Zr3S4Te2 (P-3m1), -0.5% biaxial strain in the (0001) plane / r2SCAN+rVV10 / cell volume per atom 25 Å³ per atom
Cs2NaTa3O9 (#164) / PBEsol / lowest zone-center optical phonon frequency (negative if imaginary) -157.9 cm^-1 / direction-averaged optical dielectric constant 5.988 / isotropically averaged refractive index n(λ → ∞) 2.447
PbZn3Se2Te2 (Cm), on the lattice of CdZn3Se2Te2 / HSE06 / calculated E_g^dir 1.676 eV
HfTaCd (#129), lattice fixed to that of HfTaAg / LDA (VWN) / density of states within about 0.2 eV of the Fermi energy 0.706 states/eV per atom
Ga2AsP (Cm) / PBEsol / cell volume per atom 21 Å³ per atom
Sr2CdO2Br2 (C2/m) / PBEsol / Voigt–Reuss–Hill shear modulus 16.76 GPa / Hill-averaged Young's modulus 44.56 GPa / Poisson's ratio ν_H in the Hill approximation 0.329 / longitudinal wave velocity of the polycrystalline aggregate 3.614 km/s / speed of sound (shear waves, polycrystal) 1.823 km/s
NbPt3 (P4/mmm) / r2SCAN / cell volume per atom 16 Å³ per atom; vs observed: NbPt3 (P21/m): volume 15.35 Å³/atom (diffraction)
Ag2SiS3 (#9) / r2SCAN+D3(BJ)-ATM / calculated band gap E_g 1.8 eV
GeS2-II, lattice fixed to that of SiS2 / DD-r2SCANH / calculated E_g^dir 4.178 eV
MoP4 (C2/m) / rSCAN / density of states within about 0.2 eV of the Fermi energy 0.293 states/eV per atom
Pt5InGa (#123) / AM05 / E_f -0.4 eV per atom
SrAg2P2 (#139), lattice fixed to that of SrPd2P2 / PBEsol / (ρλ)_c 38.67 10⁻¹⁶ Ω m²
Zr3Ga (#221), lattice fixed to that of Zr3Sn / r2SCAN / electron MFP at 300 K 3.469 nm
Au2AgZn (#123) / PET-MAD-S 1.6 (machine-learned potential) / cell volume per atom 17 Å³ per atom
CsRbI2 (P-6m2) / DD-PBE0 / calculated band gap E_g 6.1 eV
Ag3LuBr6 (#146) / r2SCAN / electron effective mass 0.28 mₑ
LaScP2 (R-3m) / PBEsol / compression modulus 88 GPa
LaPtAl4Ge2 (R-3m), on the lattice of LaNiAl4Ge2 / r2SCAN / calculated band gap E_g 0.0 eV
Sc3VO4Br4 (#42), at 6 gigapascals / rev-vdW-DF2+U / max. atomic spin moment m_s 1.901 Bohr magnetons
orthorhombic SiSe2, at 2 gigapascals / r2SCAN+D3(BJ) (remark: doubtful: two programs disagree under rev-vdW-DF2) / calculated E_g^dir 2.124 eV
ZnPbSn2Te4 (#10) / r2SCAN / lowest zone-center optical phonon frequency (negative if imaginary) -69.20 cm^-1
RhGe2 (#140) / HSE06 / c33 275.5 GPa / c44 31.24 GPa / Poisson's ratio ν_H in the Hill approximation 0.344 / longitudinal wave velocity of the polycrystalline aggregate 5.151 km/s / speed of sound (shear waves, polycrystal) 2.512 km/s / elastic Debye temperature θ_D 337.3 K
TaW3CN3 (#25) / r2SCAN+SOC / E_f -0.5 eV per atom
orthorhombic HgO / PET-MAD-S 1.6+D3(BJ) (machine-learned potential) / relative energy vs. the P3221 polymorph -1.43 meV/atom